Simulation summary

Task: estimate the PBEsol+U result for V$_{6}$CO$_{2}$ (space group #162) (at the lattice parameters of Ti$_{6}$CO$_{2}$).
Answer: theoretical band gap 0.00 eV

Q: What does r2SCAN meta-GGA give for LiO (space group C2/m) (-3.6% uniaxial strain along [010])?
A: The longest O–X distance (X = first-shell neighbor) is 1.514 Å and the average transverse strain is 1.150 %.

Task: estimate the r²SCAN-L result for calcium ruthenium rhodium germanide (Ca$_{2}$RuRhGe$_{2}$) (space group #115).
Answer: electronic DOS in a window of about ±0.2 eV centered on the Fermi energy 0.489 states/eV per atom

Q: What does SCAN give for WMoS2Se2 (space group P-6m2)?
A: The hole conductivity effective mass (directional harmonic mean) is 0.769 m₀.

Task: estimate the DFT (PBEsol) result for BaCuZnIn intermetallic (space group #160).
Answer: Debye temperature from elastic wave velocities 198.8 K

Task: estimate the DFT (PBEsol) result for Si5C (space group P-6m2).
Answer: average volume per atom 16.5 Å³ per atom

Task: estimate the r2SCAN meta-GGA result for Ru3Al2Sn (space group P-3m1).
Answer: theoretical band gap 0.00 eV

Q: What does DFT (PBEsol) give for Sr2MgMoO6 (space group P-1)?
A: The unit cell dimension a is 5.533 Å, the b is 5.533 Å, the c-axis length is 5.575 Å, the ρ is 5.345 g/cc and the average nearest-neighbor distance is 2.058 Å.
In the lab, it shows a = 5.569 Å (neutron powder diffraction, on the paper's own axes).

Task: estimate the r²SCAN+D3(BJ) result for ScZrCdZn intermetallic (space group #99).
Answer: ΔH$_{f}$ -0.31 eV per atom

Task: estimate the GAM result for tantalum vanadium carbide (TaVC) (space group #157).
Answer: electronic DOS in a window of about ±0.2 eV centered on the Fermi energy 0.483 states/eV per atom

Task: estimate the MACE-MPA-0 (machine-learned potential) result for BaLa$_{2}$Ir intermetallic (space group #160).
Answer: Voigt–Reuss–Hill shear modulus 10.84 GPa, modulus of elasticity (Hill average) 27.97 GPa, stiffness matrix element C11 47.89 GPa, stiffness matrix element C12 20.31 GPa, stiffness matrix element C13 10.71 GPa and stiffness matrix element C33 29.40 GPa

Q: What does MACE-MPA-0 (machine-learned potential) give for zinc metasilicate ilmenite (under uniaxial strain of -2.25% in the [1$\bar{1}$00] direction, other dimensions fixed)?
A: The lowest zone-center optical phonon frequency (negative if imaginary) is 135.2 cm^-1.

Task: estimate the HSE06 hybrid DFT result for yttrium zinc telluride (Y$_{2}$Zn$_{2}$Te) (space group #187).
Answer: ΔH$_{f}$ -0.88 eV per atom

Q: What does PBE0 give for Na2PbGeS4 (space group I-42m)?
A: The stiffness matrix element C11 is 57.02 GPa, the stiffness matrix element C12 is 10.21 GPa, the stiffness matrix element C13 is 18.90 GPa, the stiffness matrix element C33 is 68.11 GPa, the stiffness matrix element C44 is 5.55 GPa and the highest zone-center phonon frequency of the computed cell is 390.0 cm^-1.

Q: What does DSH give for Na2LiLu3S6 (space group C2/m)?
A: The theoretical band gap is 3.92 eV.

Task: estimate the r2SCAN meta-GGA result for Hf$_{2}$N$_{2}$S (space group #164).
Answer: average volume per atom 14.1 Å³ per atom

Q: What does r2SCAN meta-GGA give for scandium tantalate (space group #15) (-1.2% biaxial strain parallel to (001))?
A: The average volume per atom is 10.9 Å³ per atom.

Q: What does GFN1-xTB (tight binding) give for rock-salt PbSe (space group Fm-3m) (-1.2% uniaxial strain along [111])?
A: The total energy per atom referenced to zero strain is 0.593 meV atom⁻¹ and the uniaxial stress (tension positive) is -0.617 GPa.

Q: What does PET-OMat-S (machine-learned potential) give for iron platinum boride (FePt$_{3}$B$_{2}$) (space group #42)?
A: The ΔH$_{f}$ is -0.01 eV per atom.

Q: What does HSE06 hybrid DFT give for barium calcium oxide (Ba$_{4}$CaO$_{5}$) (space group #87) (remark: doubtful)?
A: The electron effective mass is 0.54 m₀.

Q: What does DFT (PBEsol) give for scandium thallium indium chloride (ScTl$_{2}$InCl$_{6}$) (space group #146)?
A: The ΔH$_{f}$ is -1.44 eV per atom.

Q: What does DD-r²SCANH give for Ba$_{2}$LuAsO$_{6}$ (space group #225)?
A: The theoretical band gap is 5.83 eV.

Task: estimate the DFT (PBEsol) result for Ba$_{2}$Zn$_{2}$SiGa (space group #187).
Answer: theoretical band gap 0.00 eV

Q: What does DFT-LDA give for sodium carbide (space group #71)?
A: The average volume per atom is 16.4 Å³ per atom.
As measured, NaC (Immm) has a volume of 18.05 Å³/atom (diffraction).

Task: estimate the BEEF-vdW result for SrMgZrPt2 (space group I-4m2).
Answer: average volume per atom 23.4 Å³ per atom

Q: What does B3LYP give for Au2AsPSe8 (space group P1)?
A: The theoretical band gap is 1.69 eV.

Task: estimate the DFT (PBEsol) result for gallium aluminum nitride (GaAlN$_{2}$) (space group #160) (-1% biaxial strain parallel to (0001)).
Answer: total energy per atom referenced to zero strain 3.359 meV atom⁻¹ and mean in-plane stress (negative in compression) -4.851 GPa

Q: What does PET-OMAD-S (machine-learned potential) give for SnGeS$_{4}$ (space group #82)?
A: The stiffness matrix element C44 is 18.08 GPa, the Poisson's ratio (Voigt–Reuss–Hill average) is 0.242, the polycrystalline longitudinal sound velocity is 2.892 km/s, the polycrystalline transverse sound velocity is 1.687 km/s and the Debye temperature from elastic wave velocities is 189.2 K.

Q: What does HSE06 hybrid DFT give for barium strontium tin oxide (BaSr$_{2}$SnO) (space group #123)?
A: The lowest zone-center optical phonon frequency (negative if imaginary) is 66.92 cm^-1.

Task: estimate the optB86b-vdW result for SrCaLa$_{2}$Au intermetallic (space group #123).
Answer: electronic DOS in a window of about ±0.2 eV centered on the Fermi energy 1.653 states/eV per atom

Q: What does HSE06 hybrid DFT give for RbK2ReO4 (space group I-4, #82) (at 5 GPa)?
A: The theoretical minimum direct energy gap is 3.726 eV.

Task: estimate the LAK result for Ta2VMo3 (space group P4/mmm).
Answer: ΔH$_{f}$ -0.14 eV per atom